DFT results

At the DFT (PBE) level, hexagonal EuMg₂ (space group No. 191) shows a G-modulus of 15 GPa and a tensile modulus of 38 GPa.
At the r2SCAN meta-GGA level, zircon-type EuPO₄ shows a ΔHf of -3.0 eV/atom. As measured, EuPO4 (P21/c) has a formation enthalpy of -1870 kJ/mol, or -3.231 eV/atom (powder, 298 K, oxide melt solution calorimetry).
According to HSE06+D3, NaPbIF2 (space group Cmcm) has a calculated minimum vertical gap between the valence and conduction bands of 4.23 eV, a calculated density of 6.12 g/cm3 and a formation energy ΔEcp relative to the most competing phases of 24 meV atom⁻¹.
At the r2SCAN meta-GGA level, tetragonal Ag₂HgI₄ (space group No. 82) shows a cell volume per atom of 38 A^3/atom. Experiment gives it a volume of 36.01 Å³/atom (diffraction).